Calculated properties

| compound | symmetry | system | theory | remark | computed energy band gap [eV] | lab value |
|---|---|---|---|---|---|---|
| AgCuGa₂Te₃S | Cm | ε_biax = +3% in the (001) plane, all other strains zero | r²SCAN+SOC | - | 0.00 | - |
| C₂F₆S | P2₁/m | 1 GPa | DD-r²SCANH | - | 9.66 | - |
| AgCuPbSiTe₄ | I-4 | - | HSEsol | - | 0.81 | - |
| VCu₂ | P6/mmm | - | v2-sregTM | - | 0.00 | - |
| Rb₂PdSe₂ | Immm | - | HSE06 | - | 1.81 | - |
| NiPbO₃ | R-3 | - | r²SCAN+rVV10 | - | 0.92 | - |
| Pt₄Pd₃Si | I4/mmm | shear strain of +3.38% between the [110] and [001] directions | HSE06 | - | 0.00 | - |
| NiAs-type PtSn | - | (11-20) biaxial strain, ε = +1.6% | HSE06 | - | 0.00 | unstrained PtSn (B8_1, P63/mmc): band gap 0 eV (a metal, no gap) |
| α-arsenic tritelluride | C2/m | (001) biaxial strain, ε = +1% | HSE06+D3 | - | 0.72 | unstrained As2Te3 (monoclinic, C2/m): band gap 1.0 eV (0 K) |
| Ta₄CN₃ | Pm | - | HSE06 | - | 0.00 | - |
| RbN3 | P4/mmm | - | DD-RSH-CAM | - | 7.33 | - |
| hexagonal mercury(II) oxide | - | [0001] axis strained uniaxially by +0.8% | r²SCAN+D3(BJ) | doubtful: two programs disagree under rVV10 | 1.65 | unstrained HgO (Pnma): band gap 1.9 eV (powder) |
| CaAgRhH₆ | F-43m | +1.5% [001] uniaxial strain, lateral dimensions fixed | DD-r²SCANH | - | 3.94 | - |
| ZnIn₂S₂Se₂ | P1 | 2 GPa | SCAN0 | - | 3.12 | - |
| Cs₂SrZn₂Se₄ | C2/m | - | r²SCAN | - | 2.34 | - |
| Li₂ZnSiSe₄ | I-4 | constrained to the Li₂CdSiSe₄ lattice | r²SCAN50 | - | 6.16 | - |
| CsTiO₆I | P312 | (0001) biaxial strain, ε = -3% | HSE06 | - | 4.04 | - |
| CaZn4Se4Te | Imm2 | +1.5% shear strain between [100] and [010] | DD-r²SCANH+SOC | - | 2.24 | - |
| GaGeO₃ | P-31m | [11-20] axis strained uniaxially by -3.6% | HSE06 | - | 4.12 | - |
| CuSn₂GaO₄ | C2/m | - | mTASK | - | 1.82 | - |
| ordered Mg₀.₂₅Zn₀.₇₅O | Cmmm | [100] axis strained uniaxially by -1.2% | LDA | - | 1.50 | Mg0.25Zn0.75O (alloy, P63mc): band gap 3.83 eV (film, optical absorption) |
| In3Al2P2Sb3 | R3m | - | SOGGA11 | - | 0.00 | - |
| La2CN2O2 | P-3m1 | on the lattice of Y2CN2O2 | HSE06 | - | 5.32 | - |
| Ag₂CdGeSe₂S₂ | C2 | - | ωB97X | - | 5.53 | - |
| HgBeZn₂S₂Se₂ | P2 | shear strain of +4.5% between the [001] and [010] directions | DD-RSH-CAM | - | 2.46 | - |
| ordered Mg₀.₄Hg₀.₂Zn₀.₄Se | R3m | - | LDA | - | 0.51 | - |
| fluorite-type CoSi2 | Fm-3m | +2% biaxial strain in the (001) plane, other dimensions held | AM05 | - | 0.00 | - |
| LaTlSeTe | R3m | - | GGA-PBEsol | - | 1.14 | - |
| Si₄C₃Ge | I-42m | +1% [110] uniaxial strain, lateral dimensions fixed | HSE06 | - | 0.76 | - |
| MgHfIrAl | F-43m | - | GGA-PBEsol | - | 1.04 | - |
| SrCaS2 | P4/mmm | - | HSE06 | - | 3.40 | - |
| IrSbP | P21/c | - | r²SCAN+SOC | - | 1.03 | - |